cubic PdSnTe (F-43m, cubic) was studied in AM05, where its volume equals 23.9 Å³ per atom.
monoclinic BaGeAs2O8 (C2/m, monoclinic) (-3% biaxial strain parallel to (001)) was studied in PET-MAD-S 1.6 (machine-learned potential), where its energy relative to the unstrained cell equals 16.04 meV/atom and its mean in-plane stress, positive in tension equals -6.330 GPa.
Within HSE06, AgZnIn2 (Amm2) is found to have a calculated band gap of 0.00 eV.
CsNaO (P4/nmm) was studied in TM (remark: doubtful: it relaxed to a cell whose proportions differ from the given one's by over 8%), where its hole mass (harmonic mean over directions) equals 1.492 m_e.
Within PBEsol, orthorhombic Ta3VSn4 (Amm2, orthorhombic) is found to have a longitudinal speed of sound in a polycrystal of 3.986 km/s, a transverse speed of sound in a polycrystal of 2.018 km/s and an elastic Debye temperature of 243.0 K.
monoclinic Sn3SiGe4 (Cm, monoclinic) (+3% [001] uniaxial strain, lateral dimensions fixed) was studied in PBEsol, where its lowest optical phonon at the zone centre (negative if imaginary) equals 38.48 cm⁻¹.
Within HSE06, trigonal LiYTe2 (P-3m1, trigonal) is found to have a calculated smallest direct gap of 2.507 eV.
monoclinic CsAgAu2Se2 (C2/m, monoclinic) was studied in PBEsol, where its static dielectric constant equals 8.7.
Within HSE12s, orthorhombic BaLa2Zn2 (Cmmm, orthorhombic) is found to have a lowest optical phonon at the zone centre (negative if imaginary) of 25.25 cm⁻¹.
Within PBEsol, tetragonal Ba2CdTe2F2 (P-4m2, tetragonal) is found to have an elastic constant C13 of 33.84 GPa, an elastic constant C33 of 47.56 GPa, an elastic constant C44 of 25.64 GPa, a Poisson's ratio (Hill average) of 0.292, a longitudinal speed of sound in a polycrystal of 3.454 km/s and a transverse speed of sound in a polycrystal of 1.872 km/s.
Within PBEsol, rhombohedral MgSnSe2 (R-3m, rhombohedral) is found to have a calculated smallest direct gap of 0.367 eV.
monoclinic CsRbAl2S4 (C2, monoclinic) was studied in r2SCAN-L, where its formation energy equals -1.50 eV per atom.
Within PBEsol, Sc2O2S (P-3m1) (+3% biaxial strain in the (0001) plane) is found to have a calculated band gap of 2.11 eV.
Within PBEsol, hexagonal YRuP (P-62m, hexagonal) is found to have an elastic constant C33 of 284.5 GPa, an elastic constant C44 of 103.9 GPa, a Poisson's ratio (Hill average) of 0.267, a longitudinal speed of sound in a polycrystal of 6.189 km/s, a transverse speed of sound in a polycrystal of 3.488 km/s and an elastic Debye temperature of 453.9 K.
Within PBEsol, Sn2SeS (C2/m) is found to have a volume of 25.0 Å³ per atom.
Within PBEsol, Cr3Ru (Immm) is found to have a bulk modulus of 293 GPa.
Within PBEsol, rhombohedral Y3Lu3WO12 (R3, rhombohedral) is found to have a bulk modulus of 157 GPa.
Zr4W (I4/m) (on the lattice of Ti4W) was studied in r2SCAN, where its lowest optical phonon at the zone centre (negative if imaginary) equals 131.7 cm⁻¹.
RbKAuAs (Ama2) was studied in MACE-MPA-0 (machine-learned potential), where its shear modulus (Hill average) equals 7.70 GPa, its Young's modulus (Hill average) equals 20.51 GPa, its energy relative to the P21/m structure equals 2.16 meV/atom, its Poisson's ratio (Hill average) equals 0.332, its longitudinal speed of sound in a polycrystal equals 2.456 km/s and its transverse speed of sound in a polycrystal equals 1.231 km/s.
trigonal HfZrTi2S8 (P3m1, trigonal) (-3% [11-20] uniaxial strain, lateral dimensions fixed) was studied in HSE06+D3(BJ), where its calculated band gap equals 0.80 eV.
tetragonal CaTiNiAs2 (I-4m2, tetragonal) was studied in PET-OMat-S (machine-learned potential) (remark: without LO-TO splitting), where its highest zone-center phonon equals 307 cm⁻¹.
Experimentally, unstrained LiNbO3 (R-3) has a highest zone-centre phonon of 738 cm⁻¹ (powder, Raman scattering). ferroelectric LiNbO3 (R3c) (+1% biaxial strain in the (11-20) plane, other dimensions held) was studied in PBEsol (remark: without LO-TO splitting), where its highest zone-center phonon equals 869 cm⁻¹.
Ba2SnTe3 (P-3m1) was studied in PET-OMat-S (machine-learned potential), where its formation energy equals -1.26 eV per atom.
tetragonal Sc4Co (I4/m, tetragonal) (+0.5% biaxial strain parallel to (100)) was studied in PBEsol (remark: without LO-TO splitting), where its highest zone-center phonon equals 239 cm⁻¹.